* Mg2GeSn (I4/mmm): SCAN+rVV10 volume per atom 20.7 Å³ per atom
* HgCd2Se3 (Cc, #9): DFT (PBEsol) volume per atom 28.4 Å³ per atom
* Rb2GeF4Br2 (I4/mmm, #139), (100)-plane biaxial strain: +2.25%: DFT (PBEsol) min. optical phonon freq. at Γ (imag. as negative) 39.00 cm⁻¹, average high-frequency dielectric constant 2.322, zero-frequency electronic refractive index (directional average) 1.524
* RhCu5 (Cmmm, #65), strained +1.8% in shear between [100] and [001]: r2SCAN meta-GGA mean nearest-neighbor separation 2.520 Å, minimum distance from Rh to its nearest neighbors 2.562 Å, distance from rhodium to the furthest atom in its first coordination sphere 2.613 Å
* CrNiP (P-62m, #189): HSE06 hybrid DFT magnetic moment per atom 1.03 μB/atom [expt.: CrNiP (Pnma): saturation moment per atom = 0.272 μB (polycrystal, 4.2 K, SQUID magnetometry)]
* Na3InI5Cl (P1, #1): r2SCAN meta-GGA static k value 9.2
* Ba3NiO4 (R-3c): PBEsol+SOC magnetic moment per atom 0.25 μB/atom
* Pd2CuSn2 (P-3m1): DFT (PBEsol) volume per atom 18.1 Å³ per atom